Crystal & Symmetry & Functional & Cell volume per atom [Å^3/atom] & observed \\
\hline
Co9 Ga8 Sn2 & P4/mmm & DFT-r2SCAN & 12.8 & - \\
Al1 Ga4 Ir6 Zn1 & Immm & DFT-r2SCAN & 13.7 & - \\
TbIr3B2 & P6/mmm & DFT-r2SCAN & 13.4 & - \\
Bi2 Cd1 O6 & P3̄1m & DFT-r2SCAN & 14.1 & Bi2 Cd1 O6 (P321): volume 13.93 Å³/atom (diffraction) \\
ordered Hg₀.₂₅Cd₀.₇₅In₂Se₄ & P4̄2m & r2SCAN+rVV10 & 28.6 & - \\
Li2MgBr4 & Cmmm & r2SCAN+rVV10 & 23.0 & - \\
ordered ReGa₀.₅Al₀.₅ & P4mm & DFT-r2SCAN & 14.1 & - \\
Ga2 Ir1 La1 Ni1 & P4/nmm & DFT-r2SCAN & 18.2 & - \\